crystal & space group & case & lab value & method & remark & result \\
\hline
HfVO4 & C2/m & - & - & GGA-PBEsol & - & formation energy -2.99 eV per atom \\
C9H6AuClN3PS3 & P-1 & - & volume 14.03 Å³/atom (100 K, diffraction) & r2SCAN+D4 & - & volume 14.0 Å³ per atom \\
CsCu2P & I41/amd & at 1 GPa & - & AK13 & doubtful & hole mass (harmonic mean over directions) 1.245 m_e \\
SeO2 & Pmc2_1 & -0.75% equibiaxial strain in (100) & - & rev-vdW-DF2 & doubtful: it relaxed to a cell whose proportions differ from the given one's by over 8% & calculated band gap 3.42 eV \\
HfTi2PdNi3As4 & Pm & - & - & MS-B86bl & - & formation energy -0.77 eV per atom \\
Lu3ScSb4 & Pm-3m & +3% uniaxial strain along [111] & - & r2SCAN+rVV10 & - & uniaxial stress, positive in tension 2.139 GPa \\
HfNb3C2P2 & P3m1 & - & - & r²SCAN & - & density 8.073 g/cm³; mean distance to the nearest neighbour 2.329 Å; lattice constant a 3.325 Å; lattice constant c 11.67 Å; mean distance from the Hf site to its 3 nearest neighbours 2.271 Å \\
anti-rutile Ti2N & - & - & - & mBEEF & - & density of states within about 0.2 eV of the Fermi level 0.464 states/eV per atom \\